Calculated properties

orthorhombic La2PtAu [Amm2]; PET-MAD-S 1.6 (machine-learned potential) (remark: without LO-TO splitting); top optical phonon: 125 cm⁻¹
orthorhombic iron platinum (FePt) [Amm2]; r²SCAN (remark: without LO-TO splitting); top optical phonon: 235 cm⁻¹
tetragonal TiIr2Au [P4/mmm]; GGA-PBEsol (remark: without LO-TO splitting); top optical phonon: 207 cm⁻¹
tetragonal lanthanum arsenate (LaAsO4) [I41/amd]; PET-OMat-S (machine-learned potential) (remark: without LO-TO splitting); top optical phonon: 807 cm⁻¹
tetragonal BAl4N2As3 [I-4m2]; HSE (remark: without LO-TO splitting); top optical phonon: 650 cm⁻¹
cubic Nb6AlBi [Pm-3]; HSE (remark: without LO-TO splitting); top optical phonon: 268 cm⁻¹
rhombohedral Na4SrAs2 [R-3m]; GGA-PBEsol (remark: without LO-TO splitting); top optical phonon: 225 cm⁻¹
trigonal Cd2LaS3 [P-3m1]; GGA-PBEsol (remark: without LO-TO splitting); top optical phonon: 261 cm⁻¹
orthorhombic AgHSe [Aem2], biaxial ε_∥ = +1%, (100) plane; rVV10 (remark: without LO-TO splitting); top optical phonon: 2217 cm⁻¹
Lu2Rh3Ge [R-3m]; GGA-PBEsol (remark: without LO-TO splitting); top optical phonon: 317 cm⁻¹
orthorhombic YLu3Zr2P6 [Amm2], biaxial ε_∥ = +1.5%, (010) plane; r²SCAN (remark: without LO-TO splitting); top optical phonon: 350 cm⁻¹
rhombohedral YGaH6 [R-3m], +2% (0001) biaxial strain, out-of-plane dimension fixed; r²SCAN (remark: without LO-TO splitting); top optical phonon: 1619 cm⁻¹
cubic HfIn3N4 [Pm-3m]; r²SCAN (remark: without LO-TO splitting); top optical phonon: 479 cm⁻¹
L12 TiAl3 [Pm-3m], -0.5% uniaxial strain along [110]; DFT-LDA (remark: without LO-TO splitting); top optical phonon: 361 cm⁻¹
tetragonal Au2Cu2SnSb [I4mm], biaxial ε_∥ = -1%, (001) plane; r²SCAN (remark: without LO-TO splitting); top optical phonon: 170 cm⁻¹
corundum-type V2O3 [R-3c]; GGA-PBEsol (remark: doubtful; without LO-TO splitting); top optical phonon: 633 cm⁻¹
InS [R-3m], +1.5% shear strain between [11-20] and [0001]; r2SCAN+D3(BJ) (remark: without LO-TO splitting); top optical phonon: 296 cm⁻¹ [measured: unstrained InS (Pnnm): highest zone-centre phonon 317.6 cm⁻¹ (single crystal, 300 K, Raman scattering)]
tetragonal Pd8Te [I4/mmm]; PET-OMat-S (machine-learned potential) (remark: without LO-TO splitting); top optical phonon: 178 cm⁻¹
orthorhombic NaH2I [Pmmn]; GGA-PBEsol (remark: doubtful; without LO-TO splitting); top optical phonon: 4219 cm⁻¹
In6AlAs7 [R3m]; GGA-PBEsol (remark: without LO-TO splitting); top optical phonon: 350 cm⁻¹
rhombohedral Sr2RhZn [R3m]; MACE-MPA-0 (machine-learned potential) (remark: without LO-TO splitting); top optical phonon: 200 cm⁻¹
rhombohedral CoPt3Al4 [R3], under 6 GPa; PET-OMat-S (machine-learned potential) (remark: without LO-TO splitting); top optical phonon: 381 cm⁻¹
monoclinic Cd3Zn2Se3STe [Cm]; r²SCAN (remark: without LO-TO splitting); top optical phonon: 298 cm⁻¹
monoclinic In2ZnZrN4 [Pm]; r²SCAN (remark: without LO-TO splitting); top optical phonon: 664 cm⁻¹
tetragonal Mg2LaNbO6 [I4/m]; MACE-MPA-0 (machine-learned potential) (remark: without LO-TO splitting); top optical phonon: 851 cm⁻¹
tetragonal MnNiSi4 [P4/mmm]; GGA-PBEsol (remark: without LO-TO splitting); top optical phonon: 501 cm⁻¹
rhombohedral Ga4PAs2Sb [R3m]; r²SCAN (remark: without LO-TO splitting); top optical phonon: 360 cm⁻¹
Hg2SeTe [P3m1]; BEEF-vdW (remark: without LO-TO splitting); top optical phonon: 150 cm⁻¹
rhombohedral LaF2I [R-3m]; rVV10 (remark: without LO-TO splitting); top optical phonon: 339 cm⁻¹
tetragonal AgCu2InSe4 [I-42m]; GGA-PBEsol (remark: without LO-TO splitting); top optical phonon: 218 cm⁻¹
trigonal Cu4SSeTe2 [P3m1], biaxial ε_∥ = +2%, (10-10) plane; GGA-PBEsol (remark: without LO-TO splitting); top optical phonon: 286 cm⁻¹
orthorhombic hafnium(IV) nitride (Hf3N4) [Pnma]; PET-MAD-S 1.6+D3(BJ) (machine-learned potential) (remark: without LO-TO splitting); top optical phonon: 792 cm⁻¹